With rVV10, we obtain for ZrSnS2Te2 (space group P3m1) (-0.75% uniaxial strain along [11-20]) an average transverse strain of 0.276 %.

Calculations on TaZn intermetallic (space group P4/mmm) with PET-MAD-S 1.6 (machine-learned potential) yield a formation energy of -0.06 eV atom⁻¹.

With SevenNet-0 (machine-learned potential), we obtain for BaBSe3 (space group P1) a frequency of the lowest Γ-point optical mode (negative values denote imaginary frequencies) of 29.29 1/cm.

Calculations on Al2GaP2As (space group P3m1) with HSE06 yield a theoretical lowest direct band-gap energy E_dir of 2.536 eV.

Calculations on Mg3VRh4 intermetallic (space group R-3m) with r2SCAN yield a DOS within ~0.2 eV of EF of 0.442 states/eV per atom.

Calculations on Ga5PAs4 (space group I-4) with PBEsol yield a theoretical band gap Eg of 0.69 eV. Experiment gives GaP0.2As0.8 (alloy, F-43m) a band gap of 1.67 eV (polycrystal, 1e+17 carriers per cm³, 300 K, direct, electroreflectance).

Calculations on hafnium platinum boride (HfPt2B2) (space group I4/mmm) with PBEsol yield a frequency of the lowest Γ-point optical mode (negative values denote imaginary frequencies) of 34.87 1/cm.

With MACE-MPA-0 (machine-learned potential), we obtain for zirconium cobalt phosphide (ZrCo2P2) (space group I4/mmm) an isotropic shear modulus μ (Hill approximation) of 78.99 GPa, a Young's modulus (Voigt–Reuss–Hill average) of 209.4 GPa, a c11 of 335.0 GPa, a c12 of 98.16 GPa, a c13 of 150.2 GPa and a c33 of 341.2 GPa.

Calculations on Li3RhO4 (space group Cmmm) (-1% biaxial strain in the (010) plane) with PBEsol yield a volume of 8.6 Å³ per atom.

Calculations on MnP-type tungsten phosphide (space group Pnma) with rSCAN (remark: doubtful: it includes the strain energy of another functional's geometry) yield a formation energy of -0.42 eV atom⁻¹.

With PET-OMat-S (machine-learned potential), we obtain for lithium orthovanadate (space group I-42m) a volume of 11.0 Å³ per atom. In the lab, Li3VO4 (Pmn21) shows a volume of 10.65 Å³/atom (diffraction).

With r2SCAN+D3(BJ)-ATM, we obtain for sodium silver scandium chloride (NaAg2ScCl6) (space group R-3) a mean high-frequency relative permittivity of 3.484, a long-wavelength index of refraction (isotropic average) of 1.867 and a birefringence n∥ − n⊥ relative to the optic axis of 0.002.

With PBEsol+D3(BJ), we obtain for Hg3STe2 (space group Cmc21) (remark: doubtful: it includes the strain energy of another functional's geometry) a formation energy of -0.09 eV atom⁻¹.

With N12, we obtain for Ta2Ni intermetallic (space group I4/mmm) (remark: without LO-TO splitting) a highest-frequency Γ mode without LO–TO splitting of 199 1/cm.

Calculations on YAlCO (space group P63mc) with PBEsol yield a volume of 13.2 Å³ per atom.

Calculations on K3F2Br (space group Immm) (+3% uniaxial strain along [100]) with r2SCAN+rVV10 yield an energy difference ΔE with respect to the unstrained lattice of 1.479 meV/atom and a uniaxial normal stress (compression negative) of 0.637 GPa.